compound & symmetry & case & method & cell volume per atom [Å3/atom] & measured \\
\hline
SbS & C2/c & at 3 GPa & rev-vdW-DF2 & 24 & - \\
scandium monophosphide & P$\bar{6}$m2 & +1.5% uniaxial strain along [11-20] & PBEsol & 19 & unstrained ScP (Fm-3m): volume = 18.74 Å³/atom (diffraction) \\
PbInAsSe & R3m & - & r2SCAN & 34 & - \\
In$_6$Ga$_2$N & Fm$\bar{3}$m & - & PBEsol & 22 & - \\